Computed values

compound	space group	system	experiment	theory	remark	result
tetragonal ScCuTi$_{2}$O$_{6}$	I$\bar{4}$2m	-	-	r2SCAN meta-GGA	doubtful	direction-averaged hole mass m$_{h}$ (harmonic mean) 4.575 m_e
tetragonal BaZrO$_{2}$Cl$_{2}$	P4mm	at a pressure of 16 GPa	-	DFT (PBEsol)	-	electron band mass 0.73 m_e
hexagonal beryllium silicon nitride	P$\bar{6}$m2	-	BeSiN2 (wurtzite, P63mc): density 3.24 g/cm³ (calculated from lattice parameters, X-ray)	r2SCAN meta-GGA	-	unit cell dimension a 2.907 Å; c lattice constant 5.199 Å; calculated density 2.842 g cm⁻³; mean nearest-neighbor separation 1.678 Å
monoclinic W$_{7}$Mo	C2/m	+0.8% strain applied along the [010] axis	-	DFT (PBE)	-	unit cell dimension a 5.493 Å; b 9.062 Å; c lattice constant 5.497 Å; calculated density 17.80 g cm⁻³; mean nearest-neighbor separation 2.747 Å; shortest bond length from W to its first coordination sphere 2.747 Å
trigonal GeBi$_{3}$SbSe$_{7}$	P3m1	-	-	rev-vdW-DF2	-	atomic volume 28.2 Å^3/atom
cubic MoCo$_{2}$	Fd$\bar{3}$m	in the unit cell of NbCo$_{2}$	-	DFT (PBEsol)	-	bulk modulus B 217 GPa
tetragonal Li$_{6}$O$_{2}$ClBr	P4/mmm	-	-	DFT-LDA	-	arithmetic mean of the Voigt and Reuss shear moduli 43.23 GPa; E$_{VRH}$ 105.0 GPa; elastic modulus C$_{11}$ 110.9 GPa; elastic modulus C$_{12}$ 36.78 GPa; elastic modulus C$_{13}$ 36.14 GPa
tetragonal SnSiO$_{4}$	I$\bar{4}$m2	-	-	DFT (PBEsol)	-	elastic modulus C$_{33}$ 281.0 GPa; elastic modulus C$_{44}$ 68.63 GPa; ν$_{H}$ 0.330; longitudinal acoustic velocity (polycrystalline average) 7.389 km/s; v$_{t}$ (polycrystal) 3.720 km/s; Debye temperature from elastic wave velocities 555.0 K
orthorhombic PbZnSeTe	Fmmm	at a pressure of 2 GPa	-	DFT (PBEsol)	-	distance from Pb to its farthest first-shell neighbor 2.988 Å; dilatation ΔV/V -10.45 %
rhombohedral Sc$_{2}$CS	R3m	-	-	DFT (PBE)	-	wavenumber of the lowest-lying optical phonon at the Brillouin zone centre (negative if imaginary) 47.74 cm-1
alpha-Fe2O3	R-3c	spins alternating (10-10) planes	-	DFT-LDA	doubtful: it includes the strain energy of another functional's geometry	energy difference E − E(FM start) -395.3 meV per Fe atom
RbLiSr2Cl6	P4/mmm	at 3 GPa	-	HSE06 hybrid DFT	-	calculated lowest direct bandgap 5.553 eV
1T-tin diselenide	-	biaxial ε$_{∥}$ = -1%, (0001) plane	unstrained SnSe2 (P-3m1): volume 25.73 Å³/atom (diffraction)	LDA+SOC	-	atomic volume 24.5 Å^3/atom
wurtzite aluminum arsenide	-	-	AlAs (F-43m): band gap 2.13 eV (indirect)	HSE06 hybrid DFT	-	calculated VBM–CBM gap 2.39 eV
half-Heusler MgCuSb	F-43m	-0.75% biaxial strain in the (001) plane	-	r2SCAN meta-GGA	-	DOS within ~0.2 eV of E$_{F}$ 0.095 states/eV per atom
rhombohedral ZnCdW$_{2}$O$_{6}$	R32	biaxially strained by -4.5% in the (0001) plane, cell otherwise fixed	-	DFT (PBEsol)	-	mean nearest-neighbor separation 1.944 Å; shortest bond length from Zn to its first coordination sphere 1.926 Å; distance from Zn to its farthest first-shell neighbor 1.926 Å
orthorhombic tridymite (silica)	C222$_{1}$	-	SiO2 (P42/mnm): optical gap 8.75 eV (single crystal, 290 K, optical absorption threshold)	PBE+D3(BJ)	-	calculated lowest direct bandgap 5.659 eV
monoclinic SnGe$_{2}$SiS$_{5}$	Cm	-	-	HSE06@PBE	-	calculated lowest direct bandgap 1.701 eV
tetragonal MnFe$_{2}$Al	I4/mmm	biaxial ε$_{∥}$ = +1.5%, (100) plane	-	r2SCAN meta-GGA	doubtful	atomic volume 12.1 Å^3/atom
rhombohedral perovskite lanthanum aluminate	-	at a pressure of 2 GPa	LaAlO3 (R-3c) at ambient pressure: volume 11.05 Å³/atom (diffraction)	PET-MAD-S 1.6 (machine-learned potential)	-	atomic volume 10.7 Å^3/atom
orthorhombic TiGeSi	Fdd2	at a pressure of 4.5 GPa	-	DFT (PBE)	-	distance from Ti to its farthest first-shell neighbor 2.814 Å; dilatation ΔV/V -3.303 %
cubic Li$_{4}$Br$_{3}$Cl	Pm$\bar{3}$m	-	-	r2SCAN meta-GGA	-	atomic volume 19.4 Å^3/atom
cubic cesium germanium chloride	Pm$\bar{3}$m	-	-	r2SCAN meta-GGA	-	electron band mass 0.17 m_e
trigonal Ga$_{2}$PAs	P3m1	biaxial ε$_{∥}$ = +0.8%, (0001) plane	-	DFT (PBEsol)	-	unit cell dimension a 3.940 Å; c lattice constant 6.427 Å; calculated density 4.715 g cm⁻³; mean nearest-neighbor separation 2.389 Å; shortest bond length from Ga to its first coordination sphere 2.366 Å; distance from Ga to its farthest first-shell neighbor 2.457 Å
monoclinic HfZr$_{3}$S$_{8}$	C2/c	-	-	MACE-MPA-0+D3(BJ) (machine-learned potential)	-	arithmetic mean of the Voigt and Reuss shear moduli 36.31 GPa; E$_{VRH}$ 95.30 GPa
InGa2N3	P3m1	+2% biaxial strain in the (0001) plane	-	PET-OMAD-S+D3(BJ) (machine-learned potential)	-	total energy per atom referenced to zero strain 9.869 meV per atom; mean in-plane stress (negative in compression) 6.141 GPa
CePbGa2O6	R32	-	-	optB88-vdW	-	calculated VBM–CBM gap 0.00 eV
orthorhombic TiTaSi$_{4}$	F222	biaxial ε$_{∥}$ = +2%, (010) plane	-	r2SCAN meta-GGA	-	atomic volume 14.7 Å^3/atom
rhombohedral Tl$_{3}$AsS$_{3}$	R3m	at a pressure of 1.5 GPa	-	DFT (PBEsol)	-	dilatation ΔV/V -5.038 %
trigonal SnReS$_{4}$	P3m1	-	-	rev-vdW-DF2	-	calculated density 5.836 g cm⁻³; mean nearest-neighbor separation 2.491 Å; unit cell dimension a 3.525 Å; c lattice constant 11.45 Å; mean bond length between the Re site and its 6 nearest neighbours 2.432 Å
Pb2ZrNbO6	P4/mmm	-	-	r2SCAN meta-GGA	-	atomic volume 13.9 Å^3/atom
PbSe	I4/mmm	-	PbSe (Fm-3m): volume 28.45 Å³/atom (120 K, diffraction)	DFT-LDA	-	atomic volume 27.7 Å^3/atom